DFT results

| Crystal | Symmetry | System | Theory | Remark | Result | expt. |
|---|---|---|---|---|---|---|
| Ca4SeS2Te | No. 47 | - | DFT-LDA | - | calculated band gap 1.71 eV | - |
| AuAgW10 | No. 12 | - | EAM (force field) | - | average volume per atom 16.4 Å³ per atom | - |
| Au4ZrMg3 | No. 229 | - | HISS+SOC | - | density of states N(E) averaged over approximately E_F ± 0.2 eV 0.458 states/eV per atom | - |
| In3CuIrTi3 | No. 174 | - | GGA-PBEsol | - | average volume per atom 17.2 Å³ per atom | - |
| arsenic pentaselenide | No. 43 | - | optB88-vdW | doubtful: it includes the strain energy of another functional's geometry | E_f 0.05 eV atom⁻¹ | - |
| PdTi5 | No. 123 | - | r²SCAN | - | E_f -0.18 eV atom⁻¹ | - |
| Au2Ti | No. 139 | under uniaxial strain of +2.4% in the [100] direction | MACE-MPA-0 (machine-learned potential) | - | lowest zone-center optical phonon frequency (negative if imaginary) 108.0 cm⁻¹ | - |
| AlNiPtHf | No. 216 | - | DFT-LDA | - | average volume per atom 14.7 Å³ per atom | - |
| Mo4WNb3 | No. 123 | - | PET-MAD-S 1.6 (machine-learned potential) | - | compression modulus 167 GPa | - |
| Cs3K3TeS2Se3 | R3 | - | GGA-PBEsol | - | average volume per atom 38.5 Å³ per atom | - |
| Zn3CaSe3Te | No. 160 | - | vdW-DF3-opt2 | - | reciprocal of the direction-averaged inverse hole effective mass 0.249 m_e | - |
| PtV5 | No. 65 | - | HSE | - | average volume per atom 13.2 Å³ per atom | - |
| CuNaC2 | No. 123 | under uniaxial strain of +1% in the [100] direction | r²SCAN+D4 | - | average volume per atom 16.9 Å³ per atom | - |
| CuPt2La | No. 65 | - | r²SCAN | - | average volume per atom 18.4 Å³ per atom | - |
| LaCuNiGe2 | I-4m2 | - | PET-OMat-S (machine-learned potential) | without LO-TO splitting | highest optical phonon frequency at Γ 224 cm⁻¹ | - |
| Al2InScN4 | No. 10 | ε_biax = +1% in the (001) plane | OFR2 | - | average volume per atom 10.3 Å³ per atom | - |
| WLuBa2O6 | No. 12 | - | r²SCAN | - | calculated band gap 0.00 eV | - |
| WNb2TiN4 | No. 156 | - | SCAN+rVV10 | - | average volume per atom 10.3 Å³ per atom | - |
| wurtzite magnesium oxide | No. 186 | - | GGA-PBEsol | - | maximum zone-centre phonon frequency ω_max of the modelled cell 554.7 cm⁻¹ | - |
| TaTi2GeSi5 | No. 5 | - | HSE | - | E_f -0.53 eV atom⁻¹ | - |
| Zn2YSi | No. 38 | - | DFT-LDA | doubtful: it includes the strain energy of another functional's geometry | E_f -0.43 eV atom⁻¹ | - |
| PdCuSc2 | No. 225 | - | SCAN | - | average volume per atom 17.3 Å³ per atom | - |
| Ba2AsCl | No. 123 | - | MS0 | - | average volume per atom 36.2 Å³ per atom | - |
| AlCuCa | No. 139 | - | r²SCAN | - | E_f -0.27 eV atom⁻¹ | - |
| Ag6Mg2B | No. 225 | - | HSE | - | lowest zone-center optical phonon frequency (negative if imaginary) 61.92 cm⁻¹ | - |
| lead telluride | No. 194 | ε_biax = -2.4% in the (11-20) plane | r²SCAN | without LO-TO splitting | highest optical phonon frequency at Γ 111 cm⁻¹ | unstrained PbTe (rocksalt, Fm-3m): highest zone-centre phonon = 25.81 cm⁻¹ (single crystal, 100 K, inelastic neutron scattering) |
| RbLiCdO2 | C2/m | +2% biaxial strain in the (001) plane | r²SCAN | - | average volume per atom 16.6 Å³ per atom | - |
| Pb3SnSTeSe2 | No. 25 | under uniaxial strain of +1% in the [100] direction | PET-OMat-S (machine-learned potential) | without LO-TO splitting | highest optical phonon frequency at Γ 175 cm⁻¹ | - |
| HgCdMgS3 | No. 156 | - | PET-OMat-S (machine-learned potential) | - | compression modulus 53 GPa | - |
| Ag2CaBaAs2 | No. 164 | +2% biaxial (11-20) strain at constant perpendicular cell length | HSE | - | calculated band gap 0.31 eV | - |
| TiHf3Ge2 | No. 42 | - | r²SCAN | - | average volume per atom 18.5 Å³ per atom | - |
| CaAuGe | P63/mmc | - | GGA-PBEsol | - | out-of-plane (c-axis) ρλ product 8.236 10⁻¹⁶ Ω m² | - |